## Te2Br [#62]
r2SCAN+D3(BJ) results
a: 15.32 angstrom
unit cell dimension b: 4.022 angstrom
cell length c: 13.07 angstrom
expt.: a = 14.921, b = 4.005, c = 12.843 Å (diffraction, on the paper's own axes)

## WTi2O6 [#21], Sc incorporated on the W sublattice (Sc(W)), 1 out of 4
r2SCAN meta-GGA results
a: 5.684 angstrom
unit cell dimension b: 10.16 angstrom
cell length c: 6.503 angstrom
average distance from the dopant site to its 4 nearest neighbors: 1.968 angstrom
volumetric strain based on volume per atom: -0.020 %

## Sr2Ca2SbBiO [#107]
r2SCAN meta-GGA results
a: 4.811 angstrom
cell length c: 17.09 angstrom
calculated density: 5.056 g/cm³
average nearest-neighbor distance: 2.784 angstrom
min. internuclear distance: 2.406 angstrom

## Fe2Pt [Pnma]
DFT (PBEsol) results
a: 5.234 angstrom
unit cell dimension b: 3.705 angstrom
cell length c: 7.912 angstrom

## In2Ga4P3As3 [#1], Mg incorporated on the In sublattice (Mg(In)) (next to 2 As and 2 P), 1 out of 4
r2SCAN meta-GGA results
a: 3.923 angstrom
unit cell dimension b: 6.673 angstrom
cell length c: 10.73 angstrom
average distance from the dopant site to its 4 nearest neighbors: 2.515 angstrom
volumetric strain based on volume per atom: -1.028 %

## In6GaP4As3 [#8]
r2SCAN meta-GGA results
a: 7.262 angstrom
unit cell dimension b: 4.193 angstrom
cell length c: 24.12 angstrom

## Ga3Al5P5Sb3 [Pmm2], B substituting for Al (site 2 of 5), 1 in 10
r2SCAN meta-GGA results
a: 4.001 angstrom
unit cell dimension b: 4.018 angstrom
cell length c: 22.66 angstrom
average distance from the dopant site to its 4 nearest neighbors: 2.199 angstrom
volumetric strain based on volume per atom: -2.959 %

## Ca3LaY3Te8 [#166]
r2SCAN meta-GGA results
a: 8.823 angstrom
cell length c: 21.92 angstrom

## Cd2Zn5S5Se2 [#160]
r2SCAN meta-GGA results
a: 3.954 angstrom
cell length c: 68.39 angstrom

## InAl5P2As4 [#1], S incorporated on the As sublattice (S(As)) (site 1 of 4), 1 out of 8
r2SCAN meta-GGA results
a: 4.024 angstrom
unit cell dimension b: 6.545 angstrom
cell length c: 10.53 angstrom
average distance from the dopant site to its 4 nearest neighbors: 2.453 angstrom
volumetric strain based on volume per atom: -0.789 %

## Ti3Nb2Cr2 [#12]
r2SCAN meta-GGA results
a: 10.04 angstrom
unit cell dimension b: 3.093 angstrom
cell length c: 7.117 angstrom
calculated density: 6.614 g/cm³
average nearest-neighbor distance: 2.616 angstrom
conventional unit-cell parameter β: 100.1 °

## CsCOF3 [#14], Al incorporated on the C sublattice (Al(C)), 12.5% Al substitution
HSE06 hybrid DFT results
a: 6.099 angstrom
unit cell dimension b: 7.935 angstrom
cell length c: 9.671 angstrom
⟨dNN⟩ at the dopant site: 1.670 angstrom
volumetric strain based on volume per atom: 1.713 %

## ordered GaTe0.5Se0.5 [#2]
rVV10 results
a: 4.018 angstrom
unit cell dimension b: 6.921 angstrom
cell length c: 17.01 angstrom

## CaGeP2O8 [#15], Si incorporated on the Ge sublattice (Si(Ge)), 1 out of 4
HSE06 hybrid DFT results
a: 15.83 angstrom
unit cell dimension b: 5.045 angstrom
cell length c: 7.806 angstrom
average distance from the dopant site to its 6 nearest neighbors: 1.779 angstrom
volumetric strain based on volume per atom: -1.073 %

## HgCr2O4 [#141]
r2SCAN meta-GGA results
a: 6.160 angstrom
cell length c: 8.622 angstrom

## Mg4In3 [#176], Ag incorporated on the Mg sublattice (Ag(Mg)) (next to 9 In and 3 Mg), 1 out of 16
r2SCAN meta-GGA results
a: 8.308 angstrom
cell length c: 5.326 angstrom
average distance from the dopant site to its 12 nearest neighbors: 3.166 angstrom
volumetric strain based on volume per atom: -1.024 %

## Sb6S2Se2Te5 [#12], As incorporated on the Se sublattice (As(Se)), 25% As substitution
r2SCAN+D3(BJ) results
remark: doubtful
a: 21.31 angstrom

## rock-salt ZnO [Fm-3m], Se substituting for O, 1 in 27
r2SCAN meta-GGA results
a: 4.315 angstrom
average distance from the dopant site to its 6 nearest neighbors: 2.363 angstrom
volumetric strain based on volume per atom: 3.368 %

## HgTeCl, 2D slab
DFT (PBEsol) results
a: 4.572 angstrom
unit cell dimension b: 7.012 angstrom
vertical height h between the lowest and highest atoms: 3.281 angstrom

## ScZrPd4Ga2 [P-6m2], Ag substituting for Pd (next to 3 Ga, 4 Pd, 3 Sc and 1 Zr), 1 in 16
r2SCAN meta-GGA results
a: 4.293 angstrom
cell length c: 8.572 angstrom
average distance from the dopant site to its 11 nearest neighbors: 2.828 angstrom
volumetric strain based on volume per atom: 0.560 %

## ordered InTe0.5Se0.5 [#187], As incorporated on the Te sublattice (As(Te)), 25% As substitution
rev-vdW-DF2 results
a: 4.190 angstrom
cell length c: 16.82 angstrom
average distance from the dopant site to its 3 nearest neighbors: 2.644 angstrom
volumetric strain based on volume per atom: -2.635 %

## YbPtSb [F-43m]
r2SCAN meta-GGA results
a: 6.572 angstrom
expt.: a = 6.462 Å (half-Heusler MgAgAs type, single crystal, X-ray diffraction)

## HfTaNbN3 [#156]
r2SCAN meta-GGA results
a: 3.007 angstrom
cell length c: 16.74 angstrom

## AgTl2I3 [#148], Cl incorporated on the I sublattice (Cl(I)) (1-fold site), 1 out of 18
r2SCAN meta-GGA results
a: 10.55 angstrom
cell length c: 19.95 angstrom
⟨dNN⟩ at the dopant site: 2.529 angstrom
volumetric strain based on volume per atom: -1.340 %

## 4Hb-TaS2, Sb incorporated on the Ta sublattice (Sb(Ta)) (site 1 of 2), 1 out of 12
r2SCAN+D3(BJ) results
a: 3.392 angstrom
cell length c: 23.53 angstrom
average distance from the dopant site to its 6 nearest neighbors: 2.569 angstrom
volumetric strain based on volume per atom: 2.099 %

## Fr2AgTlI6 [#225], Mg incorporated on the Tl sublattice (Mg(Tl)), 1 out of 4
r2SCAN meta-GGA results
a: 11.97 angstrom
average distance from the dopant site to its 6 nearest neighbors: 2.960 angstrom
volumetric strain based on volume per atom: -1.613 %

## Be3ZnTe4 [#215], B incorporated on the Be sublattice (B(Be)), 4.17% B substitution
r2SCAN meta-GGA results
a: 5.771 angstrom
average distance from the dopant site to its 4 nearest neighbors: 2.423 angstrom
volumetric strain based on volume per atom: -0.254 %

## D022 TaAl3 [#139], In incorporated on the Ta sublattice (In(Ta)), 1 out of 9
r2SCAN meta-GGA results
a: 3.881 angstrom
cell length c: 8.476 angstrom
average distance from the dopant site to its 12 nearest neighbors: 2.896 angstrom
volumetric strain based on volume per atom: 2.041 %

## Fr2AgGaF6 [#225], Cd incorporated on the Ga sublattice (Cd(Ga)), 1 out of 4
r2SCAN meta-GGA results
a: 8.928 angstrom
average distance from the dopant site to its 6 nearest neighbors: 2.242 angstrom
volumetric strain based on volume per atom: 0.898 %

## V6GeSb [Pm-3], Si substituting for Sb, 1 in 4
r2SCAN meta-GGA results
a: 4.797 angstrom
average distance from the dopant site to its 12 nearest neighbors: 2.612 angstrom
volumetric strain based on volume per atom: -1.778 %

## Sc2TiZnN [#123]
r2SCAN meta-GGA results
a: 4.367 angstrom
cell length c: 4.142 angstrom
calculated density: 4.565 g/cm³
average nearest-neighbor distance: 2.304 angstrom
mean Sc–neighbor distance (2 nearest neighbors): 2.184 angstrom

## BaHfAs2O8 [#147], Sb incorporated on the As sublattice (Sb(As)), 1 out of 6
r2SCAN meta-GGA results
a: 5.355 angstrom
cell length c: 7.637 angstrom
average distance from the dopant site to its 4 nearest neighbors: 1.873 angstrom
volumetric strain based on volume per atom: 2.308 %